Calculated properties

| Crystal | Space group | System | Functional | Remark | Result | lab value |
|---|---|---|---|---|---|---|
| MgMn3SeTe3 | C2, #5 | - | AM05 | - | max. atomic spin moment m_s 4.311 μ_B | - |
| NaFeI4 | I-4, #82 | - | DFT-r2SCAN | - | max. atomic spin moment m_s 3.783 μ_B | - |
| ErAlO3 | R-3c, #167 | - | DFT-HSE06 | - | max. atomic spin moment m_s 2.964 μ_B | - |
| Ba2LaRuO6 | P-1, #2 | biaxial ε_∥ = +0.5%, (100) plane | DFT-HSE06 | not the ground state | max. atomic spin moment m_s 1.889 μ_B; strain-induced change in total energy 0.424 meV atom⁻¹; average in-plane stress (σ_xx + σ_yy)/2 (tensile > 0) 0.890 GPa | unstrained Ba2LaRuO6 (P-1): ordered moment 1.96 μB (powder, for Ru, neutron diffraction) |
| LiRuF6 | P312, #149 | biaxial ε_∥ = -1.2%, (0001) plane | DFT-r2SCAN | - | max. atomic spin moment m_s 1.831 μ_B; strain-induced change in total energy 0.753 meV atom⁻¹; average in-plane stress (σ_xx + σ_yy)/2 (tensile > 0) -0.877 GPa | - |
| Ca2MnO3 | Immm, #71 | - | DFT-HSE06 | - | max. atomic spin moment m_s 4.473 μ_B | - |
| VMo2S5Se | P3m1, #156 | with the lattice vectors of WMo2S5Se | HSE06+D3(BJ) | - | max. atomic spin moment m_s 1.036 μ_B | - |
| GdCuOSe | P4/nmm, #129 | [100] axis strained uniaxially by +2.25% | DFT-HSE06 | - | max. atomic spin moment m_s 6.931 μ_B; strain-induced change in total energy 3.868 meV atom⁻¹; σ_uniaxial (tensile > 0) 3.246 GPa | - |